IrCoCu2Al6 (P3m1) was studied in PBEsol, where its average volume per atom equals 14.5 Å^3/atom.
C4H9N7 (P21/m) (at 8 GPa) was studied in r²SCAN+D3(BJ), where its average volume per atom equals 6.8 Å^3/atom. When C4H9N7 (P21/m) at ambient pressure is measured, the volume is 9.42 Å³/atom (273 K, diffraction).
Within TPSS, D022 NbPd3 (I4/mmm) (at 4 GPa) is found to have an average volume per atom of 15.0 Å^3/atom. Experimentally, NbPd3 (I4/mmm) at ambient pressure has a volume of 15.01 Å³/atom (diffraction).
Within PBEsol, Co3Pd4Ni (Pmm2) is found to have an average volume per atom of 12.7 Å^3/atom.
Cu2BiScSe4 (Fmm2) was studied in PET-OMat-S+D3(BJ) (machine-learned potential), where its average volume per atom equals 25.4 Å^3/atom.
Within r2SCAN, HfTa4MoSi4 (P4/m) is found to have an average volume per atom of 15.7 Å^3/atom.
MnCo2Pt9 (P4/mmm) was studied in PET-OMat-S (machine-learned potential), where its average volume per atom equals 14.8 Å^3/atom.
Within PET-OMAD-S (machine-learned potential), ZrCoSi (Pnma) (+3% biaxial strain in the (100) plane) is found to have an average volume per atom of 14.9 Å^3/atom.
LiTaO3 (Pnma) was studied in HSE06, where its average volume per atom equals 10.4 Å^3/atom. When LiTaO3 (R3c) is measured, the volume is 10.56 Å³/atom (diffraction).
ZrNi2Si3 (I4/mmm) was studied in r2SCAN, where its average volume per atom equals 13.9 Å^3/atom.
Within HSE06+D3(BJ), tribromofluoromethane (CBr3F) (Pnma) is found to have an average volume per atom of 26.1 Å^3/atom.
Within HSE06+D3, BPH5Br (Cmc21) is found to have an average volume per atom of 14.6 Å^3/atom.
Within r2SCAN, MnCo2Pd4Pt (Fmm2) is found to have an average volume per atom of 14.2 Å^3/atom.
Within SOGGA, Nb3Zr3VBi2 (P-62m) is found to have an average volume per atom of 20.1 Å^3/atom.
HfZr2Co9 (R-3m) (biaxial ε_∥ = +2%, (0001) plane) was studied in r2SCAN, where its average volume per atom equals 12.9 Å^3/atom.
Within EAM (force field), FeCoPtNi (Pmmm) is found to have an average volume per atom of 11.7 Å^3/atom.
Within SevenNet-l3i5 (machine-learned potential), Ti5W3CN3 (Imm2) (at 8 GPa) is found to have an average volume per atom of 12.0 Å^3/atom.
Bi2S2Se (R3m) was studied in LDA, where its average volume per atom equals 25.2 Å^3/atom.
Ce2FeGe4 (Amm2) was studied in PBEsol, where its average volume per atom equals 19.4 Å^3/atom.
Y2SbTe (Fd-3m) was studied in MACE-MPA-0 (machine-learned potential), where its average volume per atom equals 29.8 Å^3/atom.
Cd4OS3 (Pmn21) (under uniaxial strain of +3% in the [100] direction) was studied in r2SCAN, where its average volume per atom equals 23.0 Å^3/atom.
Within rev-vdW-DF2, SnS (Pmn21) is found to have an average volume per atom of 24.9 Å^3/atom. When SnS (Pnma) is measured, the volume is 24.54 Å³/atom (diffraction).
RuSb4 (C2221) was studied in HSE06, where its average volume per atom equals 25.0 Å^3/atom.
Within PBEsol, zinc telluride (ZnTe) (P6422) (biaxial ε_∥ = -2.4%, (11-20) plane) is found to have an average volume per atom of 24.5 Å^3/atom. Experimentally, unstrained ZnTe (F-43m) has a volume of 28.08 Å³/atom (diffraction).
Within MACE-MPA-0 (machine-learned potential), NaCaCoH6 (F-43m) is found to have an average volume per atom of 9.5 Å^3/atom.
Within PBEsol, V3GeC (Cmcm) is found to have an average volume per atom of 11.7 Å^3/atom.
Nb6CuAsP (P-6) (+1.2% biaxial strain in the (0001) plane) was studied in r²SCAN+SOC, where its average volume per atom equals 16.7 Å^3/atom.
Within PET-OMat-S+D3(BJ) (machine-learned potential), C24H18N6 (P-1) (+1.2% biaxial strain in the (010) plane) is found to have an average volume per atom of 10.2 Å^3/atom. Experimentally, unstrained C24H18N6 (P-1) has a volume of 10.20 Å³/atom (298 K, diffraction).
Within r2SCAN, CuAuLi8 (I41/a) (-0.5% biaxial strain in the (001) plane) is found to have an average volume per atom of 15.9 Å^3/atom.
Fe6Co2Pt3Ni (Amm2) (+1.5% biaxial strain in the (100) plane) was studied in SevenNet-l3i5 (machine-learned potential), where its average volume per atom equals 12.9 Å^3/atom.
Within PBEsol, TaPtNi2Al4 (R3m) is found to have an average volume per atom of 14.2 Å^3/atom.
α-As2Te3 (C2/m) (+3% uniaxial strain along [001]) was studied in PET-MAD-S 1.6+D3(BJ) (machine-learned potential), where its average volume per atom equals 29.9 Å^3/atom. As measured, unstrained As2Te3 (C2/m) has a volume of 28.35 Å³/atom (300 K, diffraction).